First-principles data

Q: What does TPSS give for TiMoN<sub>2</sub> (space group P-6m2) (-1.5% biaxial (0001) strain at constant perpendicular cell length)?
A: The N(E) within ~0.2 eV of E<sub>F</sub> is 0.499 states/eV per atom.

Q: What does DFT-PBEsol give for Ir5B4 (space group P63/mmc) (+3% biaxial strain in the (0001) plane)?
A: The cell parameter a is 3.614 Å, the c is 17.79 Å, the crystallographic density D<sub>x</sub> is 16.58 g/cm^3, the average nearest-neighbor distance is 2.137 Å, the smallest first-neighbour distance of boron is 2.024 Å and the longest B bond length in the first coordination shell is 2.459 Å.

Task: estimate the DFT-PBEsol result for MnCo<sub>4</sub>Ni<sub>3</sub> (space group P-4m2) ((100) biaxial strain, ε = -1.6%).
Answer: c 6.832 Å, crystallographic density D<sub>x</sub> 9.300 g/cm^3, average nearest-neighbor distance 2.408 Å, smallest first-neighbour distance of cobalt 2.392 Å, longest Co bond length in the first coordination shell 2.498 Å and relative change in the (100) interplanar spacing 1.811 %

Q: What does PET-OMat-S (machine-learned potential) give for Rb<sub>2</sub>AgInBr<sub>6</sub> (space group Fm-3m)?
A: The atomic volume is 34.4 Å³ per atom.

Q: What does DFT-PBEsol give for In<sub>5</sub>Ga<sub>2</sub>Sb<sub>7</sub> (space group R3m)?
A: The cell parameter a is 4.534 Å, the c is 77.69 Å, the crystallographic density D<sub>x</sub> is 5.640 g/cm^3 and the average nearest-neighbor distance is 2.754 Å.

Task: estimate the DFT-PBE result for cubic cesium iodide.
Answer: electron effective mass m* 0.29 mₑ
In experiments on it, the electron mass is 0.42 m_e (CsCl type, band mass, not polaron mass).

Q: What does PET-OMat-S (machine-learned potential) give for MgZn2O3 (space group C2/m)?
A: The atomic volume is 10.0 Å³ per atom.

Task: estimate the DFT-PBEsol result for beta-MoSi2 (space group P6222) (+1.6% uniaxial strain along [1-100]).
Answer: average Poisson strain -0.296 %

Task: estimate the DFT-PBE result for pyrite-type CdS<sub>2</sub>.
Answer: atomic volume 21.9 Å³ per atom

Task: estimate the rSCAN result for CdAl<sub>4</sub>O<sub>7</sub> (space group C2/c) (under uniaxial strain of +1.2% in the [100] direction).
Answer: atomic volume 12.2 Å³ per atom

Task: estimate the DFT-r2SCAN result for SnSi3C4 (space group P-43m) (-3.6% uniaxial strain along [111], other dimensions held).
Answer: E<sub>strained</sub> − E<sub>unstrained</sub> 23.65 meV/atom and applied uniaxial stress (σ > 0 for tension) -18.43 GPa

Task: estimate the DFT-PBE result for MgCrO3 (space group Pm-3m).
Answer: N(E) within ~0.2 eV of E<sub>F</sub> 0.726 states/eV per atom, spin polarization near E<sub>F</sub> 99.67 % and highest spin moment of any atom 1.771 μ_B

Q: What does DFT-PBEsol give for Ge<sub>2</sub>BiSbTe<sub>5</sub> (space group P1)?
A: The cell parameter a is 6.047 Å, the lattice parameter b is 7.384 Å, the c is 7.416 Å, the crystallographic density D<sub>x</sub> is 6.697 g/cm^3 and the average nearest-neighbor distance is 2.856 Å.

Q: What does DFT (LDA) give for CoPd (space group R-3m)?
A: The N(E) within ~0.2 eV of E<sub>F</sub> is 1.125 states/eV per atom, the average electron speed at the Fermi level is 3.493 10⁵ m/s, the spin polarization near E<sub>F</sub> is -73.04 % and the highest spin moment of any atom is 1.864 μ_B.
In experiments on CoPd (alloy, Fm-3m), the ordered moment is 2 μB (for Co, neutron diffuse scattering).

Q: What does optB88-vdW give for ordered Hf<sub>0.5</sub>Zr<sub>0.5</sub>Cl<sub>4</sub> (space group P-1) (remark: doubtful)?
A: The m<sub>h</sub>* (harmonic average over directions) is 1.984 mₑ.

Task: estimate the DFT-PBE result for ordered Zr<sub>0.5</sub>Ti<sub>0.5</sub>H<sub>2</sub> (space group C2/m) ((001) biaxial strain, ε = -3%).
Answer: cell parameter a 5.348 Å, lattice parameter b 3.277 Å, c 5.796 Å, crystallographic density D<sub>x</sub> 4.877 g/cm^3, average nearest-neighbor distance 1.944 Å and smallest first-neighbour distance of zirconium 2.023 Å

Task: estimate the DFT (LDA) result for TiNiGa (space group P-62m).
Answer: N(E) within ~0.2 eV of E<sub>F</sub> 0.604 states/eV per atom

Q: What does DFT-PBEsol give for CaPbF4 (space group R-3m)?
A: The m<sub>h</sub>* (harmonic average over directions) is 4.553 mₑ, the Hill-averaged shear modulus G<sub>H</sub> is 28.52 GPa, the Young's modulus (Voigt–Reuss–Hill average) is 76.59 GPa, the elastic stiffness constant C<sub>11</sub> is 111.2 GPa and the elastic stiffness constant C<sub>12</sub> is 63.60 GPa.

Task: estimate the PET-OMAD-S (machine-learned potential) result for Ti<sub>3</sub>Nb<sub>3</sub>Al<sub>2</sub>C<sub>4</sub> (space group P3m1).
Answer: lowest Γ-point phonon frequency excluding acoustic modes (imaginary reported as negative) 69.02 1/cm

Task: estimate the PET-OMat-S (machine-learned potential) result for SrZrPd<sub>2</sub>P<sub>2</sub> (space group R3m).
Answer: lowest Γ-point phonon frequency excluding acoustic modes (imaginary reported as negative) 27.88 1/cm

Q: What does DFT-r2SCAN give for Na4Br3Cl (space group Pm-3m) (+1% biaxial strain in the (001) plane)?
A: The electron effective mass m* is 0.35 mₑ.

Q: What does PET-OMAD-S (machine-learned potential) give for HfZrO4 (space group P-4m2)?
A: The atomic volume is 11.0 Å³ per atom.

Task: estimate the DFT-PBE result for Ni<sub>2</sub>CuSn (space group R3m) ((0001) biaxial strain, ε = +2%).
Answer: N(E) within ~0.2 eV of E<sub>F</sub> 0.533 states/eV per atom

Q: What does PET-OMAD-S (machine-learned potential) give for NiAl (nickel monoaluminide) (space group R-3m) (starting from the CuPt-type structure)?
A: The atomic volume is 12.2 Å³ per atom.
Experiment gives NiAl (Pm-3m) a volume of 11.96 Å³/atom (diffraction).

Q: What does DFT-PBE give for ordered Ge<sub>0.75</sub>Si<sub>0.25</sub> (space group P-6m2) (under uniaxial strain of -1% in the [0001] direction)?
A: The atomic volume is 22.9 Å³ per atom.

Task: estimate the PET-OMat-S (machine-learned potential) result for RuCoPd<sub>2</sub>Si<sub>8</sub> (space group P2/m) (remark: doubtful: it relaxed to a cell whose proportions differ from the given one's by over 8%; without LO-TO splitting).
Answer: maximum zone-center phonon frequency (no LO-TO splitting) 384 1/cm

Q: What does DFT-PBEsol give for LaLuSi<sub>2</sub>O<sub>7</sub> (space group C2)?
A: The average La-site bond length (6 nearest neighbors) is 2.420 Å.

Task: estimate the PBE+D3(BJ) result for TiSSe (space group P3m1).
Answer: N(E) within ~0.2 eV of E<sub>F</sub> 0.249 states/eV per atom and average electron speed at the Fermi level 3.660 10⁵ m/s

Q: What does GW (G0W0 from PBE) give for h-boron nitride ((0001) biaxial strain, ε = -2.25%)?
A: The calculated bandgap energy is 5.16 eV.
In the lab, unstrained BN (hexagonal, P63/mmc) shows a band gap of 6.4 eV (approximate).

Task: estimate the SCAN result for YAl<sub>3</sub>O<sub>6</sub> (space group R3).
Answer: calculated bandgap energy 5.88 eV

Q: What does GFN1-xTB (tight binding) give for WTiS2Se2 (space group P3m1) (at 6 GPa)?
A: The N(E) within ~0.2 eV of E<sub>F</sub> is 0.576 states/eV per atom.

Task: estimate the DFT-PBE result for CdZn<sub>5</sub>O<sub>6</sub> (space group Cm) (under uniaxial strain of +1% in the [100] direction).
Answer: calculated minimum direct energy gap 0.414 eV